Q: What does SevenNet-l3i5 (machine-learned potential) give for CdNi<sub>5</sub>P (No. 123)?
A: The volume is 12.5 Å³ per atom.

Q: What does HSE06 give for BeTe (F-43m) (+2.4% uniaxial strain along [110])?
A: The volume is 22.6 Å³ per atom.

Q: What does SevenNet-l3i5 (machine-learned potential) give for Cs2YScSe4 (P-3m1)?
A: The volume is 31.5 Å³ per atom.

Task: estimate the MACE-MPA-0 (machine-learned potential) result for Ba6Bi3N2 (I4/mmm).
Answer: volume 40.9 Å³ per atom

Q: What does rSCAN give for SnFeTh<sub>2</sub>N<sub>2</sub>As<sub>2</sub> (No. 115)?
A: The volume is 19.6 Å³ per atom.

Q: What does PBEsol give for Ga<sub>4</sub>AgCuNi<sub>6</sub> (No. 139) ((100) in-plane biaxial strain of +1%)?
A: The volume is 12.1 Å³ per atom.

Q: What does HSE06 give for orthorhombic copper zinc silicon selenide ((010) in-plane biaxial strain of -1%)?
A: The volume is 21.3 Å³ per atom.

Q: What does HSE06 give for CaF2 (Fm-3m)?
A: The volume is 13.6 Å³ per atom.
Experimentally, it has a volume of 13.50 Å³/atom (100 K, diffraction).

Task: estimate the PBEsol result for CoNb<sub>2</sub>Sb (No. 11).
Answer: volume 17.1 Å³ per atom

Q: What does PBEsol give for PbSn<sub>3</sub>Au<sub>2</sub> (No. 224)?
A: The volume is 25.5 Å³ per atom.

Task: estimate the PBEsol result for ZnHgCd<sub>2</sub>S<sub>4</sub> (No. 6) ((001) in-plane biaxial strain of -1.5%).
Answer: volume 23.1 Å³ per atom

Task: estimate the r²SCAN result for 87R-silicon carbide ((11-20) in-plane biaxial strain of +1.2%).
Answer: volume 10.5 Å³ per atom
Measurements on unstrained SiC (R3m) find a volume of 10.36 Å³/atom (diffraction).